Q: What does DFT-PBE give for KCN (space group #59)?
A: The lattice parameter a is 4.254 Å, the lattice constant b is 6.235 Å and the c is 5.339 Å.
Experiment gives KCN (Pmmn) a = 4.2 Å (neutron diffraction, on the paper's own axes).

Task: estimate the vdW-DF2 result for zeta-Fe2N-type V2C.
Answer: longitudinal sound velocity 7.99 km/s, transverse speed of sound 4.30 km/s and T_Debye 633 K
In experiments on VC0.5 (alloy, orthorhombic, Pbcn), the Debye temperature is 490 K (calorimetric).

Task: estimate the LAK result for D8m Cr5Si3.
Answer: formation enthalpy -0.1 eV per atom
When Cr5Si3 (I4/mcm) is measured, the formation enthalpy is -270 kJ/mol, or -0.35 eV/atom.

Q: What does r²SCAN+rVV10 give for full-Heusler Cu2MnIn?
A: The atomic volume is 14 Å³ per atom.
When Cu2MnIn (Fm-3m) is measured, the volume is 15.02 Å³/atom (diffraction).